Computed values

| formula | symmetry | functional | remark | result | measured |
|---|---|---|---|---|---|
| åkermanite-type CoSr2Si2O7 | - | r²SCAN+U | - | calculated minimum vertical gap between the valence and conduction bands 3.76 eV; calculated electronic band gap Eg with SOC included 3.68 eV | - |
| orthorhombic MgSiN2 | Pna21 | r²SCAN | - | mean atomic volume 11 Å3/atom | - |
| GaCuTeS | Cc | DD-r²SCANH with spin-orbit coupling | - | calculated Eg 1.5 eV | - |
| Nb5S4 | I4/m | r²SCAN+rVV10 | - | net magnetic moment μ 0.0 μB/atom | - |
| NbCu2KSe4(010) surface | Ama2 | r²SCAN+rVV10 | - | E_vac − E_VBM 4.6 eV | - |
| Zn2GeTe4 | I-42m | HSE06+D3 | - | calculated minimum vertical gap between the valence and conduction bands 1.55 eV; calculated electronic band gap Eg with SOC included 0.77 eV; ρ_calc 5.84 g/cm3; ΔE vs. competing phases 32 meV atom⁻¹ | - |
| InMgCuTe3 | Cm | HSE06 | - | valence band complexity factor Nv*K* from HSE06 1.1; HSE06 hole effective mass along the lightest direction 0.27 mₑ; largest principal hole effective mass (HSE06) 1.45 mₑ; minimum vertical separation between the two highest valence bands near the VBM (HSE06) 0.04 eV; assured p-type complexity factor at the HSE06 level 1.1; assured valence-band density of states effective mass at the HSE06 level 0.51 mₑ | - |
| Pd2NdGe(110) surface | Pnma | r²SCAN | - | surface energy γ 1.2 J/m^2 | - |
| Sc3AsS2 | Immm | r²SCAN | 100% if the elements aren't told apart | proportion of the equilibrium particle surface occupied by the dominant facet type 67 % | - |
| W12Sc11SbO48 | P2/m | r²SCAN+U | - | formation enthalpy -2.8 eV per atom | - |
| TlY4S2(130) surface | Cmcm | r²SCAN+rVV10 | - | vacuum work function 3.2 eV | - |
| Ir2La4Br(0001) surface | R-3m | RPBE | on (0001), next to Ir and La | ΔE‡(N2* dissociation, RPBE) 1.41 eV; Ea(N2(g) dissociative adsorption, RPBE) 1.25 eV; E_ads(dissociated N2, adjacent fragments, RPBE) -0.59 eV; N2 dissociation TS energy (RPBE) 1.253 eV | - |
| lead sulfide (PbS) | Pnma | HSE06 | - | calculated Eg 1.7 eV | PbS (Fm-3m): band gap = 0.41 eV (powder, diffuse reflectance) |
| Ba8In8O19 | Cm | HSE06 | - | calculated Eg 2.5 eV | - |
| Co2SmSi2 | I4/mmm | PBEsol | - | average vacancy-set energy 2.34 eV | - |
| NbHf2C2 | C2/c | PBEsol | - | formation enthalpy -0.8 eV per atom | - |